First-principles data

TaNbN2 in P-6m2 by PET-OMat-S (machine-learned potential) -> polycrystalline shear modulus in the Voigt-Reuss-Hill approximation 177.0 GPa, isotropic Young's modulus in the Voigt–Reuss–Hill (VRH) scheme 452.2 GPa, stiffness matrix element C11 564.5 GPa, stiffness matrix element C12 239.9 GPa, stiffness matrix element C13 206.1 GPa, stiffness matrix element C33 609.2 GPa
orthorhombic InB2Sb3 in Imm2 by PET-MAD-S 1.6 (machine-learned potential) -> polycrystalline shear modulus in the Voigt-Reuss-Hill approximation 46.12 GPa, isotropic Young's modulus in the Voigt–Reuss–Hill (VRH) scheme 114.7 GPa, polycrystalline Poisson's ratio ν (Hill average) 0.243, empirically estimated Vickers hardness 6.964 GPa, longitudinal sound speed in the polycrystalline material 4.687 km/s, transverse acoustic velocity v_T in polycrystalline form 2.731 km/s
orthorhombic ordered YTa0.5Nb0.5O4 in Immm by MACE-MPA-0 (machine-learned potential) -> polycrystalline shear modulus in the Voigt-Reuss-Hill approximation 72.06 GPa, isotropic Young's modulus in the Voigt–Reuss–Hill (VRH) scheme 188.9 GPa, polycrystalline Poisson's ratio ν (Hill average) 0.311, longitudinal sound speed in the polycrystalline material 6.690 km/s, transverse acoustic velocity v_T in polycrystalline form 3.505 km/s, Debye temperature Θ_D from the average sound velocity 488.1 K
monoclinic Hf2Ta5N7 in C2/m by PET-OMAD-S (machine-learned potential) -> polycrystalline shear modulus in the Voigt-Reuss-Hill approximation 125.0 GPa, isotropic Young's modulus in the Voigt–Reuss–Hill (VRH) scheme 327.8 GPa
VH in Fm-3m, on the lattice of NiH by MACE-MPA-0 (machine-learned potential) -> polycrystalline shear modulus in the Voigt-Reuss-Hill approximation 79.31 GPa, isotropic Young's modulus in the Voigt–Reuss–Hill (VRH) scheme 221.9 GPa, stiffness matrix element C11 433.6 GPa, stiffness matrix element C12 334.1 GPa, stiffness matrix element C44 108.4 GPa, polycrystalline Poisson's ratio ν (Hill average) 0.399
orthorhombic SbTaO4 in Cmmm by MACE-MPA-0 (machine-learned potential) -> polycrystalline shear modulus in the Voigt-Reuss-Hill approximation 52.30 GPa, isotropic Young's modulus in the Voigt–Reuss–Hill (VRH) scheme 140.7 GPa, polycrystalline Poisson's ratio ν (Hill average) 0.345, longitudinal sound speed in the polycrystalline material 5.539 km/s, transverse acoustic velocity v_T in polycrystalline form 2.695 km/s, Debye temperature Θ_D from the average sound velocity 373.2 K
orthorhombic Cd3CS in Pmmm by MACE-MPA-0 (machine-learned potential) (remark: doubtful: it relaxed to a cell whose proportions differ from the given one's by over 8%) -> polycrystalline shear modulus in the Voigt-Reuss-Hill approximation 10.80 GPa, isotropic Young's modulus in the Voigt–Reuss–Hill (VRH) scheme 30.45 GPa
tetragonal Ba2CaSn3O9 in P4/mmm by MACE-MPA-0 (machine-learned potential) -> polycrystalline shear modulus in the Voigt-Reuss-Hill approximation 80.83 GPa, isotropic Young's modulus in the Voigt–Reuss–Hill (VRH) scheme 203.2 GPa, stiffness matrix element C11 257.8 GPa, stiffness matrix element C12 84.32 GPa, stiffness matrix element C13 76.99 GPa, stiffness matrix element C33 260.2 GPa
monoclinic Pb3Ge7 in Cm by PET-MAD-S 1.6 (machine-learned potential) -> polycrystalline shear modulus in the Voigt-Reuss-Hill approximation 23.18 GPa, isotropic Young's modulus in the Voigt–Reuss–Hill (VRH) scheme 59.98 GPa, polycrystalline Poisson's ratio ν (Hill average) 0.294, longitudinal sound speed in the polycrystalline material 3.444 km/s, transverse acoustic velocity v_T in polycrystalline form 1.862 km/s, Debye temperature Θ_D from the average sound velocity 203.6 K
hexagonal TiMoS4 in P-6m2 by LDA -> polycrystalline shear modulus in the Voigt-Reuss-Hill approximation 34.71 GPa, isotropic Young's modulus in the Voigt–Reuss–Hill (VRH) scheme 88.19 GPa, stiffness matrix element C11 204.3 GPa, stiffness matrix element C12 67.21 GPa, stiffness matrix element C13 16.70 GPa, stiffness matrix element C33 68.29 GPa
monoclinic Ta2Nb4AsP5 in Cm by PET-MAD-S 1.6 (machine-learned potential) -> polycrystalline shear modulus in the Voigt-Reuss-Hill approximation 98.24 GPa, isotropic Young's modulus in the Voigt–Reuss–Hill (VRH) scheme 246.7 GPa, polycrystalline Poisson's ratio ν (Hill average) 0.255, longitudinal sound speed in the polycrystalline material 6.022 km/s, transverse acoustic velocity v_T in polycrystalline form 3.451 km/s, Debye temperature Θ_D from the average sound velocity 451.5 K
trigonal ordered Mg0.5Cd0.5Se in P3m1 by PET-OMAD-S (machine-learned potential) -> polycrystalline shear modulus in the Voigt-Reuss-Hill approximation 12.60 GPa, isotropic Young's modulus in the Voigt–Reuss–Hill (VRH) scheme 34.72 GPa, stiffness matrix element C11 65.28 GPa, stiffness matrix element C12 42.17 GPa, stiffness matrix element C13 34.51 GPa, stiffness matrix element C33 73.25 GPa
PbZnSSe in R3m by PET-OMat-S (machine-learned potential) -> polycrystalline shear modulus in the Voigt-Reuss-Hill approximation 13.97 GPa, isotropic Young's modulus in the Voigt–Reuss–Hill (VRH) scheme 37.48 GPa, stiffness matrix element C11 63.85 GPa, stiffness matrix element C12 31.13 GPa, stiffness matrix element C13 23.20 GPa, stiffness matrix element C33 72.28 GPa
trigonal CaMg2Bi2 in P-3m1 by r²SCAN -> polycrystalline shear modulus in the Voigt-Reuss-Hill approximation 26.20 GPa, isotropic Young's modulus in the Voigt–Reuss–Hill (VRH) scheme 64.21 GPa, stiffness matrix element C11 76.94 GPa, stiffness matrix element C12 25.75 GPa, stiffness matrix element C13 19.63 GPa
rhombohedral NiO in R-3m by PET-OMat-S (machine-learned potential) -> polycrystalline shear modulus in the Voigt-Reuss-Hill approximation 89.83 GPa, isotropic Young's modulus in the Voigt–Reuss–Hill (VRH) scheme 230.6 GPa, stiffness matrix element C11 292.4 GPa, stiffness matrix element C12 114.4 GPa, stiffness matrix element C13 126.0 GPa, stiffness matrix element C33 281.5 GPa; vs expt.: shear modulus = 89.5 GPa (trigonal, single crystal, 300 K, Hill average from single-crystal constants, ultrasonic pulse), Young's modulus = 231.9 GPa (single crystal, 298 K, Voigt-Reuss-Hill average of measured pseudocubic elastic constants)
orthorhombic HfCoNiSi2 in Cmme by MACE-MPA-0 (machine-learned potential) -> polycrystalline shear modulus in the Voigt-Reuss-Hill approximation 85.72 GPa, isotropic Young's modulus in the Voigt–Reuss–Hill (VRH) scheme 220.5 GPa, maximum phonon frequency at Γ (simulation cell) 477.1 cm⁻¹, total energy with respect to the Cccm-ordered phase -1.681 meV per atom
open-framework Si (Si24) in Cmcm by spline MEAM (force field) -> polycrystalline shear modulus in the Voigt-Reuss-Hill approximation 47.65 GPa, isotropic Young's modulus in the Voigt–Reuss–Hill (VRH) scheme 125.2 GPa, polycrystalline Poisson's ratio ν (Hill average) 0.313, empirically estimated Vickers hardness 7.195 GPa, longitudinal sound speed in the polycrystalline material 8.888 km/s, transverse acoustic velocity v_T in polycrystalline form 4.634 km/s; vs expt.: Si (Fd-3m): shear modulus = 68.9 GPa, Young's modulus = 165 GPa (single crystal, whisker), microindentation hardness = 1150 kgf/mm², or 11.28 GPa, transverse speed of sound = 5.4 km/s; Si (amorphous): Poisson's ratio = 0.22 (298 K); Si (cubic, Fd-3m): longitudinal speed of sound = 8.98 km/s (0 K)
HgZnSe2 in P3m1 by SevenNet-l3i5 (machine-learned potential) -> polycrystalline shear modulus in the Voigt-Reuss-Hill approximation 15.94 GPa, isotropic Young's modulus in the Voigt–Reuss–Hill (VRH) scheme 43.09 GPa, stiffness matrix element C11 67.75 GPa, stiffness matrix element C12 38.43 GPa, stiffness matrix element C13 33.49 GPa, stiffness matrix element C33 90.25 GPa
rhombohedral BiSb in R3m by PBE+D3(BJ) -> polycrystalline shear modulus in the Voigt-Reuss-Hill approximation 24.70 GPa, isotropic Young's modulus in the Voigt–Reuss–Hill (VRH) scheme 61.70 GPa, stiffness matrix element C11 93.14 GPa, stiffness matrix element C12 24.20 GPa, stiffness matrix element C13 25.72 GPa, stiffness matrix element C33 48.00 GPa
L12 Pt3Zn by CHGNet 0.3.0 (machine-learned potential) -> polycrystalline shear modulus in the Voigt-Reuss-Hill approximation 28.74 GPa, isotropic Young's modulus in the Voigt–Reuss–Hill (VRH) scheme 82.43 GPa, stiffness matrix element C11 236.9 GPa, stiffness matrix element C12 194.5 GPa, stiffness matrix element C44 35.19 GPa, polycrystalline Poisson's ratio ν (Hill average) 0.434
tetragonal ScOBiS2 in P4/nmm by MACE-MPA-0+D3(BJ) (machine-learned potential) (remark: doubtful: the cell is unstable against strain in DFT) -> polycrystalline shear modulus in the Voigt-Reuss-Hill approximation 20.95 GPa, isotropic Young's modulus in the Voigt–Reuss–Hill (VRH) scheme 57.64 GPa, stiffness matrix element C11 148.3 GPa, stiffness matrix element C12 79.37 GPa, stiffness matrix element C13 50.61 GPa, stiffness matrix element C33 83.83 GPa
Sc2InAl2N5 in R-3m by MACE-MPA-0 (machine-learned potential) -> polycrystalline shear modulus in the Voigt-Reuss-Hill approximation 110.8 GPa, isotropic Young's modulus in the Voigt–Reuss–Hill (VRH) scheme 282.8 GPa, stiffness matrix element C11 394.7 GPa, stiffness matrix element C12 159.4 GPa, stiffness matrix element C13 99.94 GPa, stiffness matrix element C33 390.9 GPa
tetragonal La2RuAlO6 in P4/mmm by SevenNet-0 (machine-learned potential) -> polycrystalline shear modulus in the Voigt-Reuss-Hill approximation 56.57 GPa, isotropic Young's modulus in the Voigt–Reuss–Hill (VRH) scheme 154.6 GPa, stiffness matrix element C11 253.0 GPa, stiffness matrix element C12 164.2 GPa, stiffness matrix element C13 145.0 GPa, stiffness matrix element C33 319.3 GPa
hexagonal Zr3Ti2Ge3 in P6_3/mcm by PET-OMat-S (machine-learned potential) -> polycrystalline shear modulus in the Voigt-Reuss-Hill approximation 72.53 GPa, isotropic Young's modulus in the Voigt–Reuss–Hill (VRH) scheme 181.7 GPa, stiffness matrix element C11 242.1 GPa, stiffness matrix element C12 112.1 GPa, stiffness matrix element C13 42.15 GPa, stiffness matrix element C33 232.6 GPa